Computed values

When triclinic Ag₂₄AuP₇Te₃₂ (space group P1) is calculated with r2SCAN+rVV10, the calculated density is 6.40 g/cm3, the energy relative to competing phases is 94 meV/atom and the atomization energy per atom is 2.85 eV/atom.

When monoclinic Ge₂N₆Sr₅ (space group C2/c) is calculated with r2SCAN+rVV10, without spin-orbit coupling, averaged at 300 K, over all directions, the avg. mh* is 1.86 m_0.

We ran r2SCAN on cubic LiPt₇ (space group Fm3̄m) and found that its magnetic moment per atom is 0.00 Bohr magnetons per atom.

Measurements on Cr2MnO4 (Fd-3m) find a bulk modulus of 212 GPa (powder, 300 K, synchrotron XRD in helium-loaded diamond-anvil cell). We ran r2SCAN+rVV10 on spinel Cr₂MnO₄ and found that its B0 is 194 GPa.

When the (112̄0) trigonal MgO₆Ta₂ surface (space group P321) is calculated with r2SCAN (remark: may be polar), the surface energy is 1.57 J/m2.

We ran r2SCAN on rhombohedral Ga₃O₇V (space group R3m) and found that its magnetic moment per atom is 0.00 Bohr magnetons per atom.

We ran r2SCAN on the (10-10) surface of Ta2AlC MAX phase (space group P63/mmc) and found that its WF is 4.02 eV.

When the (100) orthorhombic AlPdY surface is calculated with r2SCAN, the surface energy is 1.52 J/m2.